{"compound": "SrPbIn2Al2Te8", "space_group": "P422, #89", "method": "PET-MAD-S 1.6 (machine-learned potential)", "K0 [GPa]": 26}
{"compound": "InMnGaCl6", "space_group": "P312", "system": "spins ferromagnetic", "method": "vdW-DF-C09", "calculated band-gap energy [eV]": 1.25}
{"compound": "stannite Cu2HgSnSe4", "space_group": "I-42m, #121", "system": "(001) biaxial strain, ε = -2%", "method": "HSE06", "calculated band-gap energy [eV]": 0.32, "experiment": "unstrained Cu2HgSnSe4 (stannite, I-42m): band gap 0.17 eV (300 K, direct)"}
{"compound": "InGa3Al2N6", "space_group": "C222, #21", "method": "HSE06", "calculated direct gap Eg,dir [eV]": 3.046}
{"compound": "BaPt2P", "space_group": "I41/amd", "method": "r2SCAN+SOC", "remark": "doubtful: it includes the strain energy of another functional's geometry", "formation energy from the elements [eV per atom]": -1.01}
{"compound": "Ca6CTeCl6", "space_group": "P4/mmm, #123", "method": "PET-OMat-S (machine-learned potential)", "formation energy from the elements [eV per atom]": -1.81}
{"compound": "C3H3N3S3", "space_group": "P-1, #2", "system": "P = 2 GPa", "method": "HSE12s", "calculated direct gap Eg,dir [eV]": 2.940}
{"compound": "Ba2ZnSeO6", "space_group": "Fm-3m", "system": "+1.2% uniaxial strain along [001]", "method": "SevenNet-0 (machine-learned potential)", "E(ε) − E(0) [meV atom⁻¹]": -1.250, "stress along the uniaxial loading direction (positive for tension) [GPa]": -1.341}
{"compound": "Ge4OF6", "space_group": "R3, #146", "method": "HSE06", "calculated band-gap energy [eV]": 4.99}
{"compound": "Rh4Sb4SeS3", "space_group": "R3, #146", "method": "LDA", "directionally averaged hole effective mass (harmonic mean) [m_0]": 0.413}
{"compound": "Cd2WVN4", "space_group": "P-6m2, #187", "method": "r2SCAN+SOC", "magnetic moment [μ_B/atom]": 0.11}
{"compound": "In6WO12", "space_group": "R-3, #148", "system": "(11-20) biaxial strain, ε = -0.75%", "method": "CAM-B3LYP", "calculated direct gap Eg,dir [eV]": 6.886}
{"compound": "MgAg3", "space_group": "Pmmn, #59", "method": "EAM (force field)", "lowest zone-centre optic mode frequency (negative when imaginary) [cm⁻¹]": 59.39}
{"compound": "ZnSnS", "space_group": "Cmcm, #63", "system": "P = 1 GPa", "method": "rev-vdW-DF2", "electronic density of states near the Fermi level (within about 0.2 eV) [states/eV per atom]": 0.254}
{"compound": "C10H24N2NiO6", "space_group": "C2, #5", "system": "P = 1 GPa", "method": "r2SCAN+rVV10", "cell volume per atom [Å³/atom]": 7.9, "experiment": "C10H24N2NiO6 (C2) at ambient pressure: volume 8.98 Å³/atom (293 K, diffraction)"}
{"compound": "Au2PbSb", "space_group": "P4/mmm, #123", "method": "optB88-vdW", "remark": "without LO-TO splitting", "highest Γ-point phonon frequency [cm⁻¹]": 117}